Computed values

Experiment gives Al2Si2O7 (metakaolinite) a formation enthalpy of -792.7 kcal/mol (298 K). According to SevenNet-0 (machine-learned potential), Al2Si2O7 (C2/m) has a ΔHf of -2.9 eV per atom.
According to r²SCAN, Cu2ZrTe3 (C2/m) (at 6 GPa) has a density of states N(E) averaged over approximately EF ± 0.4 eV of 0.117 states/eV per atom.
According to r2SCAN+rVV10, ordered ZrSSe0.5Te0.5 (#156) (remark: without LO-TO splitting) has a highest Γ-point phonon frequency of 319 cm⁻¹.
At the WC level, VTa3 (#123) shows a density of states N(E) averaged over approximately EF ± 0.2 eV of 1.543 states/eV per atom and a ⟨vF⟩ of 4.366 10⁵ m/s.
At the r²SCAN level, BaAlZn2 (Fm-3m) shows a mean atomic volume of 23 Å³/atom.
At the r²SCAN level, VTiTaC3 (C2) shows a density of states N(E) averaged over approximately EF ± 0.4 eV of 0.386 states/eV per atom.
According to HSE, Hf3W3Ge2Si (P-62m) has a density of states N(E) averaged over approximately EF ± 0.2 eV of 0.606 states/eV per atom, a G_VRH of 98.41 GPa, a Hill-averaged Young's modulus of 253.0 GPa, an elastic stiffness c11 of 322.1 GPa, an elastic stiffness c12 of 142.6 GPa and an elastic stiffness c13 of 140.8 GPa.
At the LDA level, HfZr3C (#221) (remark: doubtful: it includes the strain energy of another functional's geometry) shows a ΔHf of -0.2 eV per atom.
According to HSE06+D3(BJ), Pt3Te5Se (#146) has a mean atomic volume of 22 Å³/atom.
At the G0W0+BSE level, AgZnAsS4 (I-4) shows a binding energy of the first direct exciton of 0.377 eV, a spectral position of the lowest-energy bright exciton of 2.728 eV and a n at 589 nm including e–h interaction of 2.863.
At the LDA level, MnCo3Ni (#8) (remark: doubtful) shows a total magnetic moment per atom of 0.4 μ_B/atom.
At the HSE12s+SOC level, SrCu2Te2 (#139) (remark: without LO-TO splitting) shows a highest Γ-point phonon frequency of 137 cm⁻¹.
According to r2SCAN+rVV10, BaAs2Te4 (#166) has a crystal density of 5.960 g/cm³, a mean distance to the closest neighbouring atom of 2.998 Å, a lattice parameter along the a axis of 4.257 Å, a lattice constant c of 42.48 Å and a mean bond length between the As site and its 6 nearest neighbours of 2.957 Å.
According to SevenNet-l3i5 (machine-learned potential), In7P6Sb (#160) has a ΔHf of -0.2 eV per atom.
According to HSE, Na2AgCl3 (#71) ((001) biaxial strain, ε = +1%) has a longest Cl–neighbour distance in the first coordination sphere of 2.843 Å and an ε⊥ (normal to the (001) plane) of -0.891 %.
At the PBEsol on HSE06 bands+SOC level, BeHgS2 (#115) ([001] axis strained uniaxially by -1.5%) shows a 300 K electron mobility averaged over x, y and z of 207.9 cm²/(V s), an electron mobility parallel to the applied stress at 300 K of 223.8 cm²/(V s), an average μe perpendicular to the stress direction at T = 300 K of 200.0 cm²/(V s), an orientation-averaged mobility of holes at 300 K of 33.03 cm²/(V s), a hole mobility parallel to the applied stress at 300 K of 41.11 cm²/(V s) and a mean hole mobility transverse to the applied stress at 300 K of 29.00 cm²/(V s).
In experiments on unstrained Mg2Si (Fm-3m), the smallest direct gap is 2.17 eV (roughly, at 77 K, by reflectivity). According to TASK, antifluorite Mg2Si ((110) biaxial strain, ε = +2%) has a calculated minimum vertical band gap of 2.683 eV.
According to PET-MAD-S 1.6 (machine-learned potential), ordered BaZn0.5Cd1.5Ge2 (#21) has a lowest q = 0 optical phonon frequency ν_opt (minus sign if imaginary) of 26.33 cm⁻¹.
At the HSE level, CaCu2SiTe4 (#121) shows a mean atomic volume of 30 Å³/atom.
At the SevenNet-l3i5 (machine-learned potential) level, WGe2 (#139) (remark: without LO-TO splitting) shows a highest Γ-point phonon frequency of 262 cm⁻¹.
At the r2SCAN+rVV10 level, TiMo2Ru (#71) shows a density of states N(E) averaged over approximately EF ± 0.2 eV of 0.608 states/eV per atom and a ⟨vF⟩ of 5.835 10⁵ m/s.
According to LDA, ordered CaSe0.5Te0.5 (#187) (remark: without LO-TO splitting) has a highest Γ-point phonon frequency of 234 cm⁻¹.
According to r²SCAN, Nb2Pd (#140) ((001) biaxial strain, ε = -2.4%) has a density of states N(E) averaged over approximately EF ± 0.2 eV of 1.048 states/eV per atom, a strain energy of 23.30 meV per atom and an average in-plane stress (tensile positive) of -9.270 GPa.
At the WC level, LaSc2Cu (#99) (constrained to the LaY2Cu lattice) shows a density of states N(E) averaged over approximately EF ± 0.2 eV of 1.784 states/eV per atom and a ⟨vF⟩ of 1.723 10⁵ m/s.